DFT results

formula & space group & case & functional & volume [Å³/atom] & measured \\
\hline
CuAu-ordered Ga2AsP & P-4m2 & -4.5% biaxial strain in the (001) plane & GGA-PBEsol & 20.2 & - \\
yttrium oxide & R-3c & at 2 GPa & SevenNet-0 (machine-learned potential) & 14.7 & Y2O3 (Ia-3) at ambient pressure: volume 14.89 Å³/atom (diffraction) \\
YScInN3 & P-3m1 & +3% biaxial strain in the (0001) plane & PET-OMAD-S (machine-learned potential) & 13.2 & - \\
In4PSb3 & Pmm2 & +3.6% uniaxial strain along [001] & GGA-PBEsol & 32.5 & - \\
B2 PdIn & - & - & GGA-PBEsol & 17.1 & - \\
Sb2S2Te & I4/mmm & at 1.5 GPa & PET-MAD-S 1.6 (machine-learned potential) & 24.9 & - \\
Cu2InAlO4 & P2/m & +0.75% uniaxial strain along [010] & GGA-PBEsol & 11.8 & - \\
full-Heusler MnNi2Sn & - & +2% uniaxial strain along [110] & GGA-PBEsol & 13.3 & unstrained MnNi2Sn (Fm-3m): volume 13.85 Å³/atom (diffraction) \\
ScB7N8 & Amm2 & - & GFN1-xTB (tight binding) & 8.6 & - \\
Bi2NiAlO6 & R3 & - & GGA-PBEsol & 11.2 & - \\
discandium carbide & P-3m1 & - & LDA & 17.0 & - \\
AlTaO4 & C2/m & -2.25% uniaxial strain along [010] & PET-MAD-S 1.6 (machine-learned potential) & 11.6 & unstrained AlTaO4 (C2/m): volume 11.73 Å³/atom (diffraction) \\
TiPBr & P-6m2 & - & rVV10 & 23.5 & - \\
zirconium(IV) nitride & I-43d & - & LDA & 15.2 & - \\
copper germanide & Pm-3m & - & PET-OMat-S (machine-learned potential) & 12.8 & - \\
InAl2As2Sb & Cm & - & GGA-PBEsol & 27.2 & - \\
NaLiC2 & Imm2 & - & r2SCAN+D3(BJ) & 14.7 & - \\
Cd2MgBr6 & P-3m1 & - & GGA-PBE & 31.2 & - \\
PbGeO4 & Cmmm & - & MACE-MPA-0 (machine-learned potential) & 12.1 & - \\
AuGaSe2 & P3m1 & - & MACE-MPA-0 (machine-learned potential) & 26.3 & - \\
wurtzite cadmium telluride & - & started as Cmc21 & r²SCAN & 35.3 & CdTe (F-43m): volume 34.01 Å³/atom (diffraction) \\
KAu3S2 & C2/m & - & r²SCAN & 26.4 & - \\
WMo3N4 & P63mc & -1% biaxial strain in the (0001) plane & r²SCAN & 9.9 & - \\
Ba3SiSe & Pm-3m & - & GGA-PBEsol & 43.9 & - \\